Simulation summary

Compound  Symmetry  System  Functional  Remark  Result  experimental value
Cu₂CdPbSTe₃  Cm  at the lattice parameters of Cu₂CdGeSTe₃  r²SCAN  without LO-TO splitting  ω_max(Γ) 314 cm^-1  -
CdZnSSe  P3m1  (0001)-plane biaxial strain: -1.6%  SCAN0  -  theoretical direct gap Eg,dir 3.096 eV  Cd0.5Zn0.5S0.5Se0.5 (wurtzite, P63mc): band gap = 2.43 eV (film, 300 K, optical transmission)
TiMoIr3Co3  P-4m2  -  r2SCAN+rVV10  -  atomic volume 13 Å³ per atom  -
Ca₆HfO₈  Fm3̄m  -  r²SCAN  without LO-TO splitting  ω_max(Γ) 618 cm^-1  -
BaLuPd₂Ga₂  P3̄m1  -  r²SCAN  -  atomic volume 23 Å³ per atom  -
In₂SnTe  I4̄2d  -  LDA  -  E_f -0.1 eV per atom  -
LaCo₂Al  R3̄m  at the lattice parameters of LaPd₂Al  PET-OMat-S (machine-learned potential)  without LO-TO splitting  ω_max(Γ) 286 cm^-1  -
VPdGa₂  P4/mmm  -  HSE  -  Debye temperature from elastic wave velocities 365.8 K  -
MnFe₅P  P4/mmm  -  AM05  doubtful  net spin moment 0.7 μB/atom  -
ilmenite-type LiNbO₃  R3̄  -  PBE0-1/3  -  theoretical band-gap energy 7.0 eV  LiNbO3 (R3c): band gap = 4.0 eV (approximate)
ScZrSi₂Bi₂  P4mm  -  GGA-PBEsol  -  second-order elastic constant C33 135.3 GPa; second-order elastic constant C44 74.07 GPa; ν_VRH 0.203; polycrystalline longitudinal sound velocity 4.666 km s⁻¹; transverse sound velocity vt of the polycrystalline aggregate 2.849 km s⁻¹; Debye temperature from elastic wave velocities 338.6 K  -
Ga₂SSe₂  Imm2  (001)-plane biaxial strain: +2%  GGA-PBEsol  -  atomic volume 24 Å³ per atom  -
Bi₂O₂S  Pnnm  uniaxially strained by +1% along [001]  r²SCAN  -  ΔE vs. the undeformed cell 0.742 meV/atom; σ_uniaxial (tensile > 0) 1.314 GPa  -
Na2TeBr4I2  C2/m  -  HSEsol  -  theoretical band-gap energy 2.5 eV  -
Cs₂SiH₆  Fm3̄m  -  HSE  -  theoretical band-gap energy 3.4 eV  -
TiOsIrIn  F4̄3m  -  r²SCAN  -  density 14.45 g/cm^3; mean nearest-neighbour distance 2.730 Å; a 6.305 Å; mean distance between the osmium site and the 8 closest atoms 2.730 Å  -
BeHg₄Se₅  I4̄  -  PET-OMAD-S+D3(BJ) (machine-learned potential)  -  polycrystalline shear modulus in the Voigt-Reuss-Hill approximation 17.27 GPa; Hill Young's modulus EH 47.20 GPa; second-order elastic constant C11 75.80 GPa; second-order elastic constant C12 46.29 GPa; second-order elastic constant C13 53.08 GPa; second-order elastic constant C33 74.29 GPa  -
CdSb₂  I4₁22  ε_biax = +1.5% in the (110) plane, all other strains zero  LDA  -  theoretical band-gap energy 0.0 eV  -
LuRu₂P₂  I4/mmm  -  GGA-PBEsol  -  lowest q = 0 optical phonon frequency ν_opt (minus sign if imaginary) 98.59 cm^-1  -
RhNiCu  P4mm  -  GGA-PBEsol  without LO-TO splitting  ω_max(Γ) 280 cm^-1  -
Ti₃Au  P4/mmm  ε_biax = +2% in the (001) plane, all other strains zero  HSE12s  -  lowest q = 0 optical phonon frequency ν_opt (minus sign if imaginary) 94.54 cm^-1  -
TaNb₂W₃C₃  P3m1  -  WC  doubtful: it includes the strain energy of another functional's geometry  E_f -0.3 eV per atom  -
Zr4Cu  I4/mmm  -  r2SCAN+SOC  -  E_f -0.1 eV per atom  -
VFeCoGa  F-43m  -1.6% biaxial strain in the (001) plane  LDA  -  electronic density of states near the Fermi level (within about 0.2 eV) 1.094 states/eV per atom; mean magnitude of the group velocity on the Fermi surface 1.417 10⁵ m/s; electron spin polarization in an energy window around EF 38.82 %; largest atomic spin magnetic moment 0.410 Bohr magnetons  -
NiPdZn₂As₂  P4̄m2  -  GGA-PBEsol  doubtful: the cell and its end members may not have kept one structure  excess enthalpy over a mechanical mixture of F4̄3m NiZnAs and F4̄3m PdZnAs -5.107 meV/atom  -
Ga₂NP  R3m  (0001)-plane biaxial strain: +3%  BEEF-vdW  -  atomic volume 17 Å³ per atom  -
Al₄NP₂As  Pm  -  r²SCAN  doubtful: the gap is so narrow that the bands may be inverted  average electron effective mass 0.19 m_0  -
ordered Rh₃As₀.₅P₁.₅  Fmm2  -  r²SCAN  -  atomic volume 14 Å³ per atom  -
Ge₃Se  Cmcm  -  LDA  -  theoretical band-gap energy 0.0 eV  -
CsCaP  P4/nmm  (001)-plane biaxial strain: +1%  BEEF-vdW  -  theoretical band-gap energy 1.7 eV  -
Li₄HF₃  Pm3̄m  -  LDA  -  compression modulus 77 GPa  -
Cu₂CdGeSe₄  I4̄  at the lattice parameters of Cu₂ZnGeSe₄  r²SCAN  -  theoretical direct gap Eg,dir 0.356 eV  Cu2CdGeSe4 (I-42m): optical gap = 1.2 eV (taken as a direct gap, at 300 K, from a Tauc plot of absorption, on a single crystal)